{"formula": "Nb2PdSe4S2", "sg": "C2/m, No. 12", "xc": "r2SCAN+rVV10", "ΔH_f [eV/atom]": -0.9}
{"formula": "Bi25GaO39", "sg": "P1, No. 1", "xc": "r²SCAN", "ΔH_f [eV/atom]": -1.3}
{"formula": "YGa2", "sg": "Imma", "xc": "r²SCAN", "ΔH_f [eV/atom]": -0.7, "observed": "YGa2 (P6/mmm): formation enthalpy -204.3 kJ/mol (powder, high-temperature direct synthesis calorimetry)"}
{"formula": "CuZnP2O7", "sg": "P-1, No. 2", "xc": "r²SCAN", "ΔH_f [eV/atom]": -2.0}
{"formula": "LiAgIn2S4", "sg": "I-42m, No. 121", "xc": "r²SCAN", "ΔH_f [eV/atom]": -0.8}
{"formula": "La2Pt4AgGa3", "sg": "P-4m2, No. 115", "xc": "r²SCAN", "ΔH_f [eV/atom]": -1.0}
{"formula": "RbHoSiSe4", "sg": "P21/m", "xc": "r2SCAN+rVV10", "ΔH_f [eV/atom]": -1.4}
{"formula": "Y2Cu4GaSi3", "sg": "P-4m2", "xc": "r²SCAN", "ΔH_f [eV/atom]": -0.6}
{"formula": "Zn3InGaO6", "sg": "Cm", "xc": "r²SCAN", "ΔH_f [eV/atom]": -1.8}
{"formula": "C12H16Cl2CuN4O8", "sg": "P-1, No. 2", "xc": "r2SCAN+rVV10", "ΔH_f [eV/atom]": -0.1}
{"formula": "Cs2RbH3", "sg": "P-3m1", "xc": "r2SCAN+rVV10", "ΔH_f [eV/atom]": -0.3}
{"formula": "HfGeS4", "sg": "Cmc21, No. 36", "xc": "r2SCAN+rVV10", "ΔH_f [eV/atom]": -1.0}
{"formula": "Ag3ZnCr8Se16", "sg": "R3m, No. 160", "xc": "r²SCAN", "ΔH_f [eV/atom]": -0.7}
{"formula": "BaYbAsBr", "sg": "R3m, No. 160", "xc": "r2SCAN+rVV10", "ΔH_f [eV/atom]": -1.8}
{"formula": "CuCoTeO6", "sg": "Pc, No. 7", "xc": "r2SCAN+U", "ΔH_f [eV/atom]": -1.0}
{"formula": "ScH2I3", "sg": "P63/mmc, No. 194", "xc": "r2SCAN+rVV10", "ΔH_f [eV/atom]": -0.9}
{"formula": "Sr2Ag7In", "sg": "P-4m2, No. 115", "xc": "r²SCAN", "ΔH_f [eV/atom]": -0.2}
{"formula": "Y5ScIn4", "sg": "P4/mmm, No. 123", "xc": "r²SCAN", "ΔH_f [eV/atom]": -0.5}
{"formula": "Ba2Pt3AgSn4", "sg": "P-4m2", "xc": "r²SCAN", "ΔH_f [eV/atom]": -0.8}
{"formula": "Sr2PtAuIn4", "sg": "Amm2", "xc": "r²SCAN", "ΔH_f [eV/atom]": -0.7}
{"formula": "Ni5CrO4(BO3)2", "sg": "Pmc21, No. 26", "xc": "r2SCAN+U", "ΔH_f [eV/atom]": -1.8}
{"formula": "Li4Sn3O8", "sg": "R-3m", "xc": "r²SCAN", "ΔH_f [eV/atom]": -2.0}
{"formula": "C15H13BrO4", "sg": "P-1", "xc": "r2SCAN+rVV10", "ΔH_f [eV/atom]": -0.2}
{"formula": "potassium germanium bromide (KGeBr3)", "sg": "P21/m, No. 11", "xc": "r2SCAN+rVV10", "ΔH_f [eV/atom]": -1.2}